Simulation summary

layered perovskite Ca₂Nb₂O₇ (P2₁, No. 4) | evGW0 | calculated bandgap energy 5.37 eV [expt.: Ca2Nb2O7 (phase not stated): band gap = 4.3 eV (powder)]
KNaCa₂(BO₃)₂ (P6̄, No. 174) | DFT (r2SCAN) | ΔEf -2.75 eV/atom
MgTi₄C₂S (P6̄m2, No. 187) | phonons alone in r2SCAN, at 300 K | electron mean free path λ at 300 K (r2SCAN) 10.8 nm
Ba₂VN₃ (P1̄, No. 2) | r2SCAN+rVV10 | mass density 5.54 g/cm³ | formation energy with respect to competing phases 60 meV per atom | E_coh 5.27 eV/atom
BaNb2O6 (P-31m) | DFT (r2SCAN) | cell volume per atom 15.6 A^3/atom [expt.: BaNb2O6 (P21/c): volume = 13.86 Å³/atom (diffraction)]
α-Ga₂O₃ (R3̄c, No. 167) | r2SCAN+rVV10 | lowest optical phonon frequency 160 1/cm | frequency of the highest optical mode at the Γ point (LO–TO splitting included) 712 1/cm | summed width of the hyperbolic frequency windows 210 1/cm
Ti₂AsPo₂ (R3̄m, No. 166) | r2SCAN+rVV10 | cell volume per atom 24.4 A^3/atom
YCuAs₂ (P4/nmm, No. 129) | DFT (r2SCAN) | cell volume per atom 18.7 A^3/atom [expt.: volume = 18.67 Å³/atom (293 K, diffraction)]
C15 ZrMo₂ | phonons alone in r2SCAN, at 300 K | 300 K mean free path of conduction electrons 10.0 nm
Ti₂O₃(OH)₂·2H₂O (P1̄, No. 2) | DFT (r2SCAN) | net magnetic moment μ 0.00 μ_B/atom
CrSeBr (Amm2, No. 38) | r2SCAN+rVV10 | cell volume per atom 23.1 A^3/atom
LiGaTiS₄ (I4̄, No. 82) | DFT (r2SCAN) | ΔEf -1.20 eV/atom